CrAsO4 (P-421m) was studied in r2SCAN+U, where its modulus of elasticity in shear equals 131 GPa and its Young's modulus equals 330 GPa. In experiments on KCoO2 (P4/nmm), the density is 3.65 g/cm³ (tetragonal, powder, directly measured, not X-ray density). Within DFT-r2SCAN, KCoO2 (P4/nmm) is found to have a calculated density of 3.81 g/cm^3, a signed distance to the hull of all other phases (positive above) of -12 meV/atom and a cohesive energy of 4.28 eV per atom. Within r2SCAN+U+rVV10, FeWCl6 (Cm) is found to have a calculated energy band gap of 1.17 eV. Measurements on Cr2N (P-31m) find a bulk modulus of 275 GPa (powder, synchrotron X-ray diffraction in a diamond anvil cell). Within DFT-PBE, hexagonal Cr2N (treated as non-magnetic) is found to have a compression modulus of 288 GPa. Within DFT-r2SCAN, Ni8Os6Be15 (Fm-3m) is found to have a calculated energy band gap of 0.00 eV. Experiment gives CuFeS2 (I-42d) a smallest direct gap of 0.76 eV (film, spectroscopic ellipsometry). Within DFT-r2SCAN, CuFeS2 (Pna21) is found to have a calculated E_g (direct) of 0.63 eV. PdTlPb6 (P4bm) was studied in DFT-r2SCAN, where its formation enthalpy equals -0.04 eV per atom. Li3Fe5S8 (P1) was studied in r2SCAN+rVV10, where its magnetic moment equals 0.19 μ_B/atom. MgSiN2 (Pmc21) was studied in DFT-HSE06, where its magnetic moment equals 0.00 μ_B/atom. In the lab, CuBr (F-43m) shows a volume of 23.09 Å³/atom (diffraction). CuBr (P63/mmc) was studied in r2SCAN+D4, where its V/N equals 21.6 A^3/atom. Within DFT-r2SCAN, sulvanite (Cu3VS4) is found to have a reaction energy for loss of sulfur as a solid of 1.03 eV per atom and a weight loss as sulfur in the first decomposition step of 24.3 %. TaBS4 (I222) was studied in r2SCAN+rVV10, where its calculated density equals 3.79 g/cm^3, its signed distance to the hull of all other phases (positive above) equals 189 meV/atom and its cohesive energy equals 5.13 eV per atom. P2TeO7 (P1) was studied in DFT-r2SCAN, where its V/N equals 13.3 A^3/atom. In experiments on KNaSO4 (P3m1), the volume is 13.96 Å³/atom (diffraction). Within DFT-r2SCAN, KNaSO4 (P3m1) is found to have a V/N of 13.8 A^3/atom. KInAt4 (I-42m) was studied in DFT-r2SCAN, where its magnetic moment equals 0.00 μ_B/atom. RhAsS (Pmn21) was studied in DFT-r2SCAN, where its V/N equals 16.8 A^3/atom. Within r2SCAN+rVV10, MnO(SeO3) (P21/m) is found to have a formation enthalpy of -1.33 eV per atom. Li7Sn (Fm-3m) was studied in DFT-r2SCAN, where its calculated density equals 1.83 g/cm^3, its signed distance to the hull of all other phases (positive above) equals 84 meV/atom, its cohesive energy equals 1.96 eV per atom and its density of states at the Fermi energy equals 0.36 per eV per atom. LiNi2Cl6 (Fdd2) was studied in DFT-PBE, where its formation enthalpy equals -0.84 eV per atom. Ni2ZnB (P21/m) was studied in DFT-r2SCAN, where its modulus of elasticity in shear equals 81 GPa and its Young's modulus equals 212 GPa. Within DFT-HSE06, RbLa(O2)2 (I4/mcm) (no spin) is found to have a calculated energy band gap of 5.14 eV. Within r2SCAN+rVV10, Cs2CuO2 (P42/mbc) is found to have a calculated density of 5.32 g/cm^3, a signed distance to the hull of all other phases (positive above) of 155 meV/atom and a cohesive energy of 3.34 eV per atom. Within DFT-r2SCAN, NiReO4 (C2/m) is found to have a formation enthalpy of -1.57 eV per atom. Within r2SCAN+rVV10, K2TeI6 (P21/c) is found to have a calculated density of 4.34 g/cm^3, a signed distance to the hull of all other phases (positive above) of -36 meV/atom and a cohesive energy of 2.31 eV per atom. AgYS2 (Fd-3m) was studied in DFT-r2SCAN, where its magnetic moment equals 0.00 μ_B/atom. Cs2TiS3 (C2/m) was studied in r2SCAN+rVV10, where its magnetic moment equals 0.00 μ_B/atom. Within PBE, unrelaxed, V3NF5 (Pmn21) is found to have a mean altermagnetic band splitting calculated with PBE of 0.039 eV, a maximum altermagnetic spin splitting (PBE) of 0.16 eV and a maximum local magnetic moment (PBE) of 1.72 Bohr magnetons. As measured, KH4F5 (scheelite type, I41/a) has a density of 1.7 g/cm³ (single crystal, X-ray density, single-crystal X-ray diffraction). Within r2SCAN+rVV10, KH4F5 (C2/m) is found to have a calculated density of 2.13 g/cm^3, a signed distance to the hull of all other phases (positive above) of 28 meV/atom and a cohesive energy of 3.47 eV per atom. Within DFT-r2SCAN, K2PaF7 (C2/c) is found to have a calculated density of 4.81 g/cm^3, a signed distance to the hull of all other phases (positive above) of -35 meV/atom and a cohesive energy of 5.19 eV per atom. Within r2SCAN+rVV10, KNi2AlO6 (P-31m) is found to have a V/N of 12.8 A^3/atom. SrBe2As2 (P-3m1) (no spin) was studied in DFT-r2SCAN, where its compression modulus equals 70 GPa. Rb2CoCl6 (Fm-3m) was studied in r2SCAN+U (remark: the magnetic order is undecided), where its energy change from FM to the most stable non-FM ordering equals 2.3 meV per magnetic atom.